DFT results

| formula | space group | case | expt. | theory | remark | theoretical band gap [eV] |
|---|---|---|---|---|---|---|
| half-Heusler ScNiSb | F-43m | at 7.5 GPa | ScNiSb (F-43m) at ambient pressure: band gap 0.38 eV (Arrhenius fit of resistivity) | HSE06 | - | 0.44 |
| aluminum arsenide | - | ε_[111] = -0.5%, uniaxial | unstrained AlAs (F-43m): band gap 2.16 eV (298 K) | HSE06@PBE | - | 2.05 |
| Li2PdH2 | I4/mmm | - | - | r2SCAN | - | 0.00 |
| LiF | Fm-3m | - | band gap 14.0 eV | GW (G₀W₀@PBE) | - | 13.56 |
| Hf2VTiN4 | I4/mmm | - | - | PBEsol | not the ground state | 0.00 |
| MgZnSe2 | R-3m | +1% (0001) biaxial strain | - | HSEsol | - | 1.14 |
| antifluorite magnesium silicide | - | -0.75% (001) biaxial strain | unstrained Mg2Si (antifluorite, Fm-3m): band gap 0.77 eV (0 K, indirect) | B3LYP | - | 1.29 |
| B1 strontium telluride | - | +1.2% (110) biaxial strain | unstrained SrTe (Fm-3m): smallest direct gap 3.6 eV (optical spectroscopy) | GW (G₀W₀@PBE) | - | 2.73 |
| YGa2 | P6/mmm | on the lattice of YSi2 | unstrained YGa2 (C32, P6/mmm): band gap 0 eV (a metal, no gap) | PBEsol | - | 0.00 |
| InAl2NAs2 | I-4m2 | - | - | r2SCAN | doubtful: the gap is so narrow that the bands may be crossed or inverted | 0.02 |
| RuCuAl | F-43m | - | - | LDA | - | 0.00 |
| InGaAlP3 | P3m1 | ε_[0001] = +0.8%, uniaxial | - | HSE06@PBE | - | 1.93 |
| KNaF2 | P4/mmm | - | - | PBE0@PBE | - | 8.60 |
| GaAl2As3 | Imm2 | - | - | HSE06@PBE | - | 2.06 |
| layered alpha-lithium aluminate | - | at 4.5 GPa | - | PBE+D4 | - | 6.72 |
| rock-salt BaSe | Fm-3m | +2% biaxial strain in the (001) plane, other dimensions held | unstrained BaSe (NaCl type, Fm-3m): band gap 3.42 eV (single crystal, 2 K, indirect, X conduction band to Γ valence band) | HSE06@PBE | - | 2.75 |